DFT results

rev-vdW-DF2 predicts that SiH (P-3m1, trigonal) ((0001) biaxial strain, ε∥ = -3%, ε⊥ = 0) has an energy relative to the unstrained structure of 14.31 meV per atom and a mean in-plane stress σ∥ (positive = tensile) of -4.839 GPa.
DFT-LDA gives a nanosheet of TaS2 a lowest zone-center optical phonon frequency (negative if imaginary) of 230.4 cm⁻¹.
PBE+D3(BJ) gives AuAl3 (Fm-3m, cubic) a mean magnitude of the group velocity on the Fermi surface of 9.521 10⁵ m/s.
GGA-PBE predicts that TiWO5 (Pmn21, orthorhombic) (ε_biax = +0.8% in the (001) plane) has an average electron effective mass of 0.91 m₀.
GGA-PBEsol predicts that CdZn3SSe3 (R3m, rhombohedral) has a mean atomic volume of 22.9 Å^3/atom.
GGA-PBE gives MgZn5O6 (P3m1, trigonal) a mean atomic volume of 12.3 Å^3/atom.
GGA-PBE gives In4GaAs2Sb3 (R3m, rhombohedral) (ε_biax = +2% in the (001) plane) a mean atomic volume of 33.5 Å^3/atom.
GGA-PBEsol predicts that YSc2AlN4 (C2) (+0.75% biaxial strain in the (100) plane) has an energy relative to the unstrained structure of 1.724 meV per atom and a mean in-plane stress σ∥ (positive = tensile) of 3.395 GPa.
PET-MAD-S 1.6 (machine-learned potential) predicts that PdCuSn8 (C222) has a bulk modulus B0 of 54 GPa.
PET-OMat-S (machine-learned potential) gives MoPdGe (P-62m, hexagonal) (ε_biax = -1.5% in the (10-10) plane) an energy relative to the unstrained structure of 5.057 meV per atom and a mean in-plane stress σ∥ (positive = tensile) of -3.528 GPa.
r2SCAN meta-GGA predicts that Cs2Na4Ni2O5 (P42/mnm, tetragonal) has a total magnetic moment per atom of 0.00 μB/atom.
GGA-PBEsol predicts that B4N3As (Pmm2, orthorhombic) ((100) biaxial strain, ε∥ = +1%, ε⊥ = 0) has an electronic DOS in a window of about ±0.2 eV centered on the Fermi energy of 0.053 states/eV per atom, an energy relative to the unstrained structure of 2.958 meV per atom and a mean in-plane stress σ∥ (positive = tensile) of 7.073 GPa.
GGA-PBEsol gives MgZnO2 (R-3m, rhombohedral) (-0.5% uniaxial deformation along [11-20]) (remark: without LO-TO splitting) an ω_max(Γ) of 616 cm⁻¹.
r2SCAN meta-GGA predicts that LaMnZn2 (P4/mmm, tetragonal) (ε_biax = -0.75% in the (001) plane) has a total magnetic moment per atom of 0.90 μB/atom.
GGA-PBEsol gives Cd4Mg3ZnTe8 (I-4m2, tetragonal) (at p = 1 GPa) an average electron effective mass of 0.11 m₀.
GGA-PBE predicts that HfZrN2 (P3m1, trigonal) has a formation energy from the elements of -1.76 eV atom⁻¹.
GGA-PBEsol predicts that CdZnS2 (P-4m2, tetragonal) (at the lattice parameters of CdZnSe2) has a hole effective mass mh* harmonically averaged over directions of 0.273 m₀.
GGA-PBE gives Pb2ZrSnO6 (I4mm, tetragonal) (remark: doubtful) a hole effective mass mh* harmonically averaged over directions of 0.718 m₀.
DFT-LDA predicts that Ti2MnIr (P4/mmm, tetragonal) has a formation energy from the elements of -0.73 eV atom⁻¹.
SevenNet-l3i5 (machine-learned potential) gives Pb2GeSn (P3m1, trigonal) an elastic tensor component C44 of 3.31 GPa, a Poisson's ratio from the Hill-averaged bulk and shear moduli of 0.439, a polycrystalline longitudinal sound velocity of 2.626 km s⁻¹, an aggregate shear-wave velocity VS of 0.869 km s⁻¹ and an elastic Debye temperature θD of 89.94 K.
GGA-PBEsol predicts that Na2HPO4 (P21, monoclinic) (-1% uniaxial deformation along [010]) has a mean atomic volume of 11.4 Å^3/atom.
WC gives alpha-Si3N4 a calculated bandgap of 4.49 eV. Experimentally, Si3N4 (P31c) has an optical gap of 5.6 eV (powder, diffuse reflectance edge).
r2SCAN meta-GGA predicts that BaSrZr2O6 (P4/mmm) (+1.6% uniaxial strain along [001]) has a calculated lowest direct bandgap of 3.770 eV.
r²SCAN+D3(BJ) predicts that TaWSe4 (P-3m1, trigonal) (ε_biax = +1% in the (0001) plane) has a mean atomic volume of 21.7 Å^3/atom.
GGA-PBE predicts that Pd7Se2 (P21/c, monoclinic) (ε_biax = -3.6% in the (010) plane) has an electronic DOS in a window of about ±0.4 eV centered on the Fermi energy of 0.582 states/eV per atom.
r2SCAN meta-GGA predicts that Pb2PTaO6 (Amm2) (remark: doubtful: it includes the strain energy of another functional's geometry) has a formation energy from the elements of -1.97 eV atom⁻¹.
GFN1-xTB (tight binding) gives wurtzite SiGe (P63mc) a calculated lowest direct bandgap of 1.050 eV.
r2SCAN meta-GGA predicts that NaGaTe2 (I-42d, tetragonal) has a hole effective mass mh* harmonically averaged over directions of 0.418 m₀.
CHGNet 0.3.0 (machine-learned potential) gives a nanosheet of Sn6MgZnO8 (both in-plane lattice constants changed by +1%) an energy relative to the unstrained structure of 1.009 meV per atom and a mean in-plane 2D stress (positive = tensile) of 0.426 N/m.
GGA-PBE predicts that Sn3GeO8 (Immm) (+1.5% uniaxial strain along [010]) has a mean atomic volume of 12.0 Å^3/atom.
GGA-PBEsol predicts that 2H-GaP (+0.8% uniaxial deformation along [11-20]) has a lowest zone-center optical phonon frequency (negative if imaginary) of 73.15 cm⁻¹.
GGA-PBEsol gives Zr3Ag3Hg2 (Pmm2, orthorhombic) (at p = 8 GPa) a lattice parameter a of 4.870 Å, a length of lattice vector b of 5.775 Å, a lattice constant c of 5.189 Å, a crystallographic density Dx of 11.36 g/cc, an average nearest-neighbour interatomic distance of 2.859 Å and a shortest bond length from Ag to its first coordination sphere of 2.808 Å.